Computed values

compound, symmetry, case, observed, functional, remark, result
tetragonal scheelite BiVO4, I41/a, -, "BiVO4 (C2/c): highest zone-centre phonon 831 cm⁻¹ (295 K, Raman scattering)", r²SCAN, without LO-TO splitting, maximum zone-center phonon frequency (no LO-TO splitting) 825 cm^-1
Hf2SnB3, "P-6m2, No. 187", -, -, r²SCAN, -, "phonon-limited resistivity along the most conductive direction at 300 K 9.33 μΩ cm; ratio of the resistivity along the least conductive direction to that along the most conductive 6.65; phonon-limited resistivity at 77 K from the Ziman formula (r2SCAN) 1.97 μΩ cm; temperature coefficient of resistivity (TCR) due to electron-phonon scattering at 300 K, calculated with r2SCAN 0.40 % per K; τ_Drude (300 K, r2SCAN) 24.8 fs; r2SCAN plasma frequency 3.90 eV"
LiAgI2, "I41/amd, No. 141", -, -, r2SCAN+rVV10, -, magnetization M 0.00 Bohr magnetons per atom
LiGa, Pm-3m, -, -, r²SCAN, -, magnetization M 0.00 Bohr magnetons per atom
TlNi2RhS4, "Fmm2, No. 42", -, -, PBEsol, -, volume 22.1 Å³ per atom
ZrTcSi, P-62m, -, -, "PBEsol, Reuss's bound at 300 K", -, "BR (300 K, PBEsol) 200 GPa"
tetragonal CsN3, "I4/mcm, No. 140", -, -, "r2SCAN, of the electrons alone, at long wavelengths", -, refractive index 1.595; optical anisotropy Δn 0.171
Zr6TcBi2, "P-62m, No. 189", -, -, r²SCAN, -, volume 22.7 Å³ per atom
ZrTi3H4, "Fmmm, No. 69", -, -, r²SCAN, the magnetic order is undecided, magnetization M 0.01 Bohr magnetons per atom
NaLiAg2Te2, "Pmn21, No. 31", -, -, r2SCAN+rVV10, -, magnetization M 0.00 Bohr magnetons per atom
TiBH, "P63/mmc, No. 194", -, -, r²SCAN, -, heat of formation -0.81 eV/atom
Nb6HgPb, "Pm-3, No. 200", -, -, r²SCAN, -, magnetization M 0.00 Bohr magnetons per atom
TlIn3I2Br2, "Pmm2, No. 25", -, -, "r2SCAN+rVV10, averaged at 300 K", -, average effective mass of holes 0.37 m₀
Y2CBr2, "P-3m1, No. 164", -, -, optB86b-vdW, -, volume 23.6 Å³ per atom
Be2SbI, "I-42d, No. 122", -, -, r²SCAN, -, optical permittivity ε_opt 7.13
MgBiSb2, "P4/mmm, No. 123", -, -, "r2SCAN+rVV10, from the optical spectrum", -, plasma frequency ωp of the free electrons 9.18 eV
BaSrTi2O6, "R3m, No. 160", -, -, r2SCAN+rVV10, -, calculated density 5.61 g/cm^3; decomposition energy ΔEd (compound minus competing phases) 9 meV atom⁻¹; cohesive energy (E_coh) 6.61 eV/atom
LuS3, "Cmcm, No. 63", -, -, r2SCAN+rVV10, -, magnetization M 0.00 Bohr magnetons per atom
CaPa2N4, "P2/m, No. 10", -, -, r²SCAN, without LO-TO splitting, maximum zone-center phonon frequency (no LO-TO splitting) 634 cm^-1
chalcopyrite BeSiAs2, "I-42d, No. 122", -, -, r²SCAN, -, heat of formation -0.30 eV/atom
LaB2C2, "I4/mcm, No. 140", -, -, r²SCAN, -, heat of formation -0.52 eV/atom
Mg2GeO4, "Imma, No. 74", -, "Mg2GeO4 (olivine, Pnma): density 4.029 g/cm³ (single crystal, 298 K)", r²SCAN, -, calculated density 4.26 g/cm^3; decomposition energy ΔEd (compound minus competing phases) 52 meV atom⁻¹; cohesive energy (E_coh) 5.18 eV/atom
KTaN2, "I-42d, No. 122", "gap: own, wavelength: 589, thickness: 500", -, r2SCAN with independent particles and r2SCAN's gap, -, polarization anisotropy of the absorption onset 0.23 eV; α at λ = 589 nm 0.00 per μm; maximum theoretical power conversion efficiency (PCE) of a solar absorber layer 500 nm thick 3.2 %; electronic contribution to the relative permittivity at the independent-particle level 5.38; Abbe coefficient 8.6
KSbP2S6, "P21, No. 4", -, "volume 24.63 Å³/atom (293 K, diffraction)", r2SCAN+rVV10, -, volume 24.0 Å³ per atom
ZrSnO4, "Pmmm, No. 47", -, -, r2SCAN+rVV10, -, heat of formation -2.83 eV/atom
SmCuO3, R-3c, -, -, r²SCAN, -, volume 10.9 Å³ per atom
Sn2BrF3, "P-3m1, No. 164", -, -, r2SCAN+rVV10, -, computed minimum direct energy gap 2.57 eV
Pb2SbCl, "P63/mmc, No. 194", -, -, r2SCAN+rVV10, -, heat of formation -0.55 eV/atom
Sc5N4S, "R-3m, No. 166", -, -, PBEsol, -, phonon-limited resistivity along the most conductive direction at 300 K 19.75 μΩ cm; ratio of the resistivity along the least conductive direction to that along the most conductive 2.78; ρph(77 K) from Ziman's resistivity formula 1.00 μΩ cm; temperature coefficient of resistivity (TCR) due to electron-phonon scattering at 300 K 0.49 % per K; electron mean free time in the Drude model at 300 K 16.1 fs; plasma frequency (PBEsol) 3.47 eV
double perovskite NiMnIn2O6, -, -, -, r2SCAN+U, -, calculated density 7.00 g/cm^3; decomposition energy ΔEd (compound minus competing phases) 43 meV atom⁻¹
antiperovskite Sr3SbN, "Pm-3m, No. 221", element: Sr, -, "PET-MAD, harmonic (on a structure that the potential relaxed and DFT didn't)", -, "frequency of the softest zone-centre optic mode with a machine-learning interatomic potential (negative when imaginary) 80 cm^-1; highest Γ-point phonon frequency without LO-TO splitting (machine-learning potential) 252 cm^-1; lowest vibrational wavenumber among modes that double the unit cell (machine-learned force field, negative when imaginary) 25 cm^-1; largest imaginary phonon frequency from a machine-learning potential (given as negative, 0 if none) 0 cm^-1; highest phonon frequency from a machine-learned interatomic potential 434 cm^-1; average vibrational frequency calculated with a machine-learned force field 147 cm^-1"
NiPd2Be3, "P4/mmm, No. 123", -, -, PBEsol, -, computed E_gap 0.00 eV